We ran hybrid DFT (HSE06) on K2Al2Sb2O7 (P-3m1, No. 164) and found that its calculated band gap is 4.52 eV. We ran DFT (r2SCAN) on RaAs2O6 (Fd-3m) and found that its density is 7.19 g/cm³ and its cohesive energy is 4.51 eV/atom. In the lab, K2SrP4O12 (I-4) shows a density of 2.838 g/cm³ (tetragonal, X-ray diffraction). When K2SrP4O12 (I-4, No. 82) is calculated with DFT (r2SCAN), the density is 2.84 g/cm³, the energy above competing phases is -13 meV/atom and the cohesive energy is 5.29 eV/atom. We ran DFT (r2SCAN) on LaGdNi2 (Amm2, No. 38) and found that its volume is 21.4 Å³ per atom. We ran r2SCAN+rVV10 on Ni4MnO5 (I4/m, No. 87) and found that its energy of formation is -1.35 eV per atom. We ran r2SCAN+rVV10 on As2SeS2 (Cc) and found that its net moment is 0.00 μB per atom. When KVCl3 (P6_3/mmc, No. 194) is calculated with DFT (PBE), the calculated least direct gap is 1.65 eV. Measurements on As2O5 (P212121) find a cohesive energy of 4.32 eV per atom. Measurements on As2O5 (phase not stated) find a density of 4.32 g/cm³ (amorphous powder). We ran DFT (r2SCAN) on As2O5 (diarsenic pentoxide) (C2/c, No. 15) and found that its density is 4.75 g/cm³, its energy above competing phases is 31 meV/atom and its cohesive energy is 4.03 eV/atom. We ran r2SCANh on Ba2ZnAs2 (Ibam) and found that its calculated least direct gap is 1.50 eV, its density is 5.29 g/cm³ and its energy above competing phases is -67 meV/atom. When Sr8LaRh (R-3m, No. 166) is calculated with DFT (PBE), the volume is 50.5 Å³ per atom. We ran DFT (r2SCAN) on RbMn2(PO4)2 (P-1, No. 2) and found that its volume is 13.9 Å³ per atom. When SrEuCu4O4 (I-4m2, No. 119) is calculated with DFT (r2SCAN), the largest atomic moment is 6.68 μB, the magnetisation is 0.57 T, the size of the spin polarisation at Fermi level is 98 % and the lead of parallel spins over the best other order is 3 meV per magnetic atom. When MnCo4Al (Cmmm, No. 65) is calculated with DFT (r2SCAN), the density is 7.55 g/cm³, the cohesive energy is 4.53 eV/atom and the states at Fermi level is 0.466 per eV per atom. We ran DFT (r2SCAN) on TiPN3 (C2/c, No. 15) and found that its density is 4.08 g/cm³, its energy above competing phases is -17 meV/atom and its cohesive energy is 5.51 eV/atom. We ran DFT (r2SCAN) on FeNi3N (Pm-3m) and found that its energy of formation is 0.07 eV per atom. We ran r2SCAN+rVV10 on Cs3Rb2Ca2Cl9 (I4/mmm, No. 139) and found that its energy of formation is -2.51 eV per atom. When LaPdGe2 (Cmcm, No. 63) is calculated with DFT (r2SCAN), the density is 7.66 g/cm³, the energy above competing phases is -15 meV/atom, the cohesive energy is 4.83 eV/atom and the states at Fermi level is 0.33 per eV per atom. We ran r2SCAN+U on LiCoGe2O6 (C2/c, No. 15) and found that its net moment is 0.00 μB per atom. In experiments on BaZrF6 (Cmme), the volume is 15.02 Å³/atom (293 K, diffraction). We ran DFT (PBE) on BaZrF6 (barium fluorozirconate) (Cmcm, No. 63) and found that its volume is 28.1 Å³ per atom. When ScTiFe3Al (P6_3mc, No. 186) is calculated with DFT (r2SCAN), the density is 5.53 g/cm³, the energy above competing phases is 39 meV/atom, the cohesive energy is 4.64 eV/atom and the states at Fermi level is 0.85 per eV per atom. When Li4SrN2 (I4_1/amd, No. 141) is calculated with DFT (r2SCAN), the density is 2.46 g/cm³, the energy above competing phases is -15 meV/atom and the cohesive energy is 3.06 eV/atom. Experimentally, Fe2SiO4 (Pnma) has a formation enthalpy of -1478.2 kJ/mol (fayalite, 298.15 K). We ran DFT (r2SCAN) on alpha-iron(II) orthosilicate and found that its energy of formation is -2.01 eV per atom. We ran DFT (r2SCAN) on GdNiAl2 (Cmcm) and found that its largest atomic moment is 7.10 μB, its magnetisation is 1.19 T, its size of the spin polarisation at Fermi level is 40 % and its lead of parallel spins over the best other order is 5 meV per magnetic atom. We ran r2SCAN+rVV10 on KLaTc2O6 (P4/mmm, No. 123) and found that its energy of formation is -2.38 eV per atom. We ran DFT (r2SCAN) on Hf2SnO6 (P21/c) and found that its energy of formation is -3.10 eV per atom. When Y2BiO3Br3 (C2/m, No. 12) is calculated with DFT (r2SCAN), the volume is 22.3 Å³ per atom. When Fe5Rh7 (P4/mmm, No. 123) is calculated with DFT (r2SCAN), the volume is 13.6 Å³ per atom. When YSc4N5 (I4/mmm, No. 139) is calculated with DFT (r2SCAN), the shear modulus is 155 GPa and the Young's modulus is 368 GPa. When Sr4SnRu3O12 (P2_1/c, No. 14) is calculated with DFT (r2SCAN), the net moment is 0.30 μB per atom. We ran r2SCAN+rVV10 on Y3TiSb5 (P6_3/mcm, No. 193) and found that its energy of formation is -1.00 eV per atom. When ZnHfF6 (P-31c, No. 163) is calculated with DFT (PBE), the calculated band gap is 6.05 eV. When Pb2CrOsO6 (P4/mmm) is calculated with r2SCAN+U, the density is 10.27 g/cm³.